DFT results

| Crystal | Symmetry | System | Method | Remark | Result | measured |
|---|---|---|---|---|---|---|
| ordered Ge0.3Si0.7 | Imm2 | ε_biax = +1.6% in the (001) plane | Tersoff (force field) | - | strain energy Es 4.757 meV/atom; average in-plane stress (tensile positive) 2.264 GPa | - |
| ordered Ta0.5Nb0.5Si0.75Ge0.25 | Pm | - | PBEsol+SOC | - | average DOS within approximately ±0.2 eV of the Fermi level 0.402 states/eV per atom | - |
| NbTi3C4 | Pmmm | ε_biax = +1.2% in the (001) plane | AM05 | doubtful: the k-mesh, or the interpolation on it, may be too coarse | average DOS within approximately ±0.2 eV of the Fermi level 0.249 states/eV per atom | - |
| GeSi11 | R3 | - | PBEsol | - | calculated minimum direct energy gap 0.922 eV | - |
| Ce3ZrO8 | C2/m | - | MACE-MPA-0+D3(BJ) (machine-learned potential) | - | Hill shear modulus 68.85 GPa; VRH Young's modulus 184.9 GPa; Poisson's ratio from the Hill-averaged bulk and shear moduli 0.343; speed of sound (longitudinal, polycrystalline) 6.451 km/s; aggregate shear-wave velocity VS 3.156 km/s; Debye temperature derived from elastic moduli 451.1 K | - |
| TiCl2 | Fm-3m | - | PET-OMat-S (machine-learned potential) | - | volume per atom 20 A^3/atom | - |
| TiVO4 | Cm | ε_biax = -1.2% in the (010) plane | PBE | - | first-shell V bond distance (max.) 2.091 angstrom; out-of-plane strain ε⊥ for the (010) orientation 0.937 % | - |
| Mg2Mn6Pt4Si | Fd-3m | - | PBE | - | maximum spin magnetic moment on a single atom 3.930 Bohr magnetons | - |
| monoclinic NaOH | - | uniaxial strain ε = -1.5% along [010] | r2SCAN | - | volume per atom 10 A^3/atom | unstrained NaOH (P21/m): volume 10.98 Å³/atom (diffraction) |
| α-SnO | - | ε_biax = -2.4% in the (001) plane | PBE+D3(BJ) | - | average DOS within approximately ±0.2 eV of the Fermi level 0.067 states/eV per atom; strain energy Es 11.42 meV/atom; average in-plane stress (tensile positive) -4.304 GPa | - |
| Ga2AlSb3 | P3m1 | - | PBE | - | volume per atom 30 A^3/atom | - |
| GaAlP2 | P3m1 | -1.5% uniaxial strain along [0001] | LDA | - | avg. transverse strain εT 0.307 % | - |
| BiInSe2Te | - | 2D sheet | LAK | - | ionisation energy 6.2 eV | - |
| AlTaO4 | Cm | in the unit cell of VTaO4 | r2SCAN | doubtful | electron band mass 2.28 m₀ | - |
| LuIn2Ga | P4/mmm | - | SevenNet-0 (machine-learned potential) | - | volume per atom 23 A^3/atom | - |
| ordered NbSe0.5Te1.5 | P3m1 | - | rev-vdW-DF2 | - | elastic stiffness c33 48.65 GPa; elastic stiffness c44 4.73 GPa; Poisson's ratio from the Hill-averaged bulk and shear moduli 0.320 | - |
| MnGa | P213 | - | r2SCAN | - | net magnetization 1.5 Bohr magnetons per atom | - |
| LiGaAs2O7 | C2 | - | PBEsol | - | average distance from the Ga site to its 6 nearest neighbors 1.972 angstrom | - |
| ZnSiN2 | P3m1 | +2.25% biaxial strain in the (0001) plane | PBEsol | without LO-TO splitting | highest-frequency Γ mode without LO–TO splitting 975 cm-1 | - |
| LaLuO3 | P3m1 | - | PW91 | - | directionally averaged hole effective mass (harmonic mean) 1.266 m₀ | - |
| Sb4S2TeSeI4 | Pm | applied [010]–[100] shear of +1.2% | PBE+D4 | - | directionally averaged hole effective mass (harmonic mean) 1.758 m₀; strain energy Es 0.086 meV/atom; shear component of the stress tensor 0.074 GPa | - |
| ordered Ga0.5Al0.5BP2 | Pmm2 | - | rVV10 | - | directionally averaged hole effective mass (harmonic mean) 0.731 m₀ | - |
| ScBiAl2O6 | R3 | uniaxial strain ε = -0.8% along [0001] | PBE | - | lattice parameter along the a axis 5.279 angstrom; c lattice constant 13.26 angstrom; ρ 6.286 g/cm^3; mean nearest-neighbour distance 1.971 angstrom; minimum first-shell coordination distance d_min of Al 1.886 angstrom; first-shell Al bond distance (max.) 1.996 angstrom | - |
| ordered In0.5Al0.5Sb0.25P0.25As0.5 | P1 | P1 ordered phase, 67% dissimilar pairs | LDA | doubtful: it includes the strain energy of another functional's geometry | E_f -0.3 eV/atom | - |